Calculated properties

* Sc2AgCuCl8 (P-4, no. 81), +4.5% biaxial strain in the (110) plane, other dimensions held: GGA-PBEsol effective mass of electrons 0.98 m0
* CsPbBrCl2 (P4/mmm, no. 123), -3% biaxial strain in the (100) plane, other dimensions held: DFT-LDA harmonic mean of the directional hole effective masses 0.093 m0, strain energy E_s 17.75 meV atom⁻¹, avg. in-plane stress (+ = tension) -2.849 GPa
* ordered K1.5Na0.5SeO4 (P-3m1, no. 164), on the lattice of K3NaS2O8: r²SCAN bulk modulus B_0 54 GPa
* MgGeO3 (P4mm), at 0.5 GPa: PBE0@PBE computed energy band gap 3.84 eV; vs lab value: MgGeO3 (Pbca) at ambient pressure: optical gap = 5.68 eV (polycrystal, 295 K, diffuse reflectance)
* Ag2NiSn (Pmn2_1, no. 31), -0.8% biaxial strain in the (010) plane: GGA-PBEsol atomic volume 16.1 Å^3/atom
* B2 NiTi (Pm-3m, no. 221): EAM (force field) atomic volume 14.2 Å^3/atom; vs lab value: NiTi (P21/m): volume = 13.73 Å³/atom (diffraction)
* NbCo2Mo (P4mm, no. 99), on the lattice of NbW2Mo: GGA-PBEsol average nearest-neighbor distance 2.584 Å, Co-site bond distance averaged over the first neighbor shell 2.849 Å
* zinc blende BP (F-43m, no. 216): GLLB-SC harmonic mean of the directional hole effective masses 0.282 m0
* CdZnTe2 (R3m), at 0.5 GPa: bond-order (force field) softest optical mode frequency at q = 0 (negative if unstable) 62.31 cm-1
* GeC (P3m1, no. 156), -4.5% biaxial strain in the (0001) plane: r²SCAN harmonic mean of the directional hole effective masses 0.468 m0, strain energy E_s 85.56 meV atom⁻¹, avg. in-plane stress (+ = tension) -27.93 GPa
* Na2LiGa3S3Se3 (P31m, no. 157), P31m order with 33% unlike pairs: SevenNet-l3i5 (machine-learned potential) atomic volume 20.1 Å^3/atom
* KBiTi2O6 (Amm2, no. 38): DFT-LDA (remark: doubtful: it includes the strain energy of another functional's geometry) formation energy from the elements -2.70 eV per atom
* ordered ZnS0.75Te0.25 (P3m1, no. 156): AM05 (remark: doubtful: it includes the strain energy of another functional's geometry) formation energy from the elements -0.62 eV per atom
* Co3PtSi4 (R3, no. 146): r²SCAN ρ 8.753 g/cm^3, average nearest-neighbor distance 2.340 Å, unit cell dimension a 6.351 Å, c 7.890 Å, mean distance d_avg of the 13 nearest atoms from the Pt site 2.614 Å
* CuScSiO4 (I2_12_12_1, no. 24), at 3 GPa: r²SCAN unit cell dimension a 6.086 Å, b-axis length 6.743 Å, c 7.652 Å, ρ 4.243 g/cm^3, average nearest-neighbor distance 1.741 Å, mean distance d_avg of the 4 nearest atoms from the Sc site 2.052 Å
* Cd4TeSSe2 (P3m1), +3% biaxial strain in the (0001) plane: GGA-PBEsol atomic volume 29.4 Å^3/atom